DFT results

DFT-PBEsol predicts that Si6 Ti1 W1 Zr1 [#3] has a cell volume per atom of 14.4 A^3/atom.

DFT-PBE predicts that C1 Hf1 O1 Sr1 [#160] (-0.8% biaxial strain parallel to (0001)) has an a of 3.401 Å, a lattice parameter c of 17.94 Å, a density of 8.151 g/cm3, a ⟨dNN⟩ of 2.355 Å, a minimum first-shell coordination distance d_min of Hf of 2.214 Å and a maximum first-shell bond length around hafnium of 2.428 Å.

DFT-PBE predicts that Mo1 Nb1 [#65] (+3% biaxial strain parallel to (100)) has a DOS within ~0.2 eV of EF of 0.719 states/eV per atom, a mean Fermi velocity ⟨vF⟩ of 6.613 10⁵ m/s, a strain energy of 35.77 meV atom⁻¹ and a direction-averaged in-plane stress σip (positive for tension) of 10.65 GPa.

MACE-MPA-0 (machine-learned potential) predicts that YGaO3 [R3c] has an arithmetic mean of the Voigt and Reuss shear moduli of 61.40 GPa, a VRH-averaged elastic modulus E of 157.7 GPa, a C11 of 278.6 GPa, a C12 of 140.1 GPa, a C13 of 67.88 GPa and a C33 of 121.2 GPa.

revPBE predicts that ordered NiSe0.5Te0.5 [#187] has a calculated band gap of 0.00 eV.

MACE-MPA-0 (machine-learned potential) gives Al2 La1 Lu1 O6 [#121] (-1% uniaxial deformation along [110]) a cell volume per atom of 10.5 A^3/atom.

MACE-MPA-0 (machine-learned potential) predicts that Ba2 O6 Pb1 Sn1 [#123] (remark: without LO-TO splitting) has a highest optical phonon frequency at Γ of 636 cm^-1.

DFT-r2SCAN gives ordered Ge0.25Sn0.75O [#99] a hole effective mass (harmonic mean over directions) of 1.326 mₑ.

PBE+D3(BJ) predicts that ordered W0.5Mo0.5S2 [#6] has a cell volume per atom of 17.3 A^3/atom.

MACE-MPA-0 (machine-learned potential) predicts that Si4 Ti1 V1 [#38] has a cell volume per atom of 13.5 A^3/atom.

LDA (VWN) predicts that ordered WS0.5Se1.5 [#156] has an electron effective mass of 0.46 mₑ.

DFT-r2SCAN predicts that NiCoIn [P63/mmc] has a calculated band gap of 0.00 eV.

PBE+D2 predicts that wurtzite aluminum arsenide (-1.5% biaxial strain parallel to (0001)) has a cell volume per atom of 22.0 A^3/atom. In the lab, unstrained AlAs (F-43m) shows a volume of 22.67 Å³/atom (diffraction).

DFT-PBE gives As1 B2 Ga2 N3 [#25] an enthalpy of formation of -0.21 eV/atom.

rev-vdW-DF2 predicts that Ge4SSe2Te [Pm] (+2.4% uniaxial strain along [100]) has an electron effective mass of 0.35 mₑ.

DFT-PBEsol predicts that Hf1 N3 Nb1 Ti1 [#44] has an a of 3.086 Å, a b lattice parameter of 4.358 Å, a lattice parameter c of 9.320 Å, a density of 9.574 g/cm3, a ⟨dNN⟩ of 2.156 Å and a minimum first-shell coordination distance d_min of Hf of 2.168 Å.

SevenNet-0 (machine-learned potential) predicts that PbBi2Te4 [I-4m2] has an enthalpy of formation of -0.22 eV/atom. In the lab, PbBi2Te4 (R-3m) shows a formation enthalpy of -168.5 kJ/mol (298 K).

SevenNet-0 (machine-learned potential) predicts that Ge1 Nb1 Si1 Ti1 [#6] has an arithmetic mean of the Voigt and Reuss shear moduli of 48.11 GPa and a VRH-averaged elastic modulus E of 129.6 GPa.

DFT (LDA) gives osmium [#194] a cell volume per atom of 13.8 A^3/atom. In experiments on Os (P63/mmc), the volume is 13.99 Å³/atom (diffraction).

MACE-MPA-0 (machine-learned potential) gives C2 Si1 W1 [#156] ((0001) plane strained biaxially by +1.5%, remaining dimensions unchanged) a strain energy of 7.282 meV atom⁻¹ and a direction-averaged in-plane stress σip (positive for tension) of 6.470 GPa.

PBE+D3 gives germanium nitride [#220] (remark: doubtful: it includes the strain energy of another functional's geometry) an energy relative to the P31c phase of 39.27 meV atom⁻¹.

DFT (LDA) predicts that ordered Ge0.2Si0.8C [#82] has an enthalpy of formation of -0.13 eV/atom.

DFT-HSE06 predicts that ordered InSb0.5As0.5 [#216] has a calculated band gap of 0.00 eV. In experiments on InSb0.5As0.5 (alloy, zinc blende, F-43m), the band gap is 0.11 eV (film, 5 K, magneto-infrared transmission).

PBE+rVV10L gives wurtzite CdSe [P63mc] a cell volume per atom of 29.3 A^3/atom. Measurements on it find a volume of 28.05 Å³/atom (diffraction).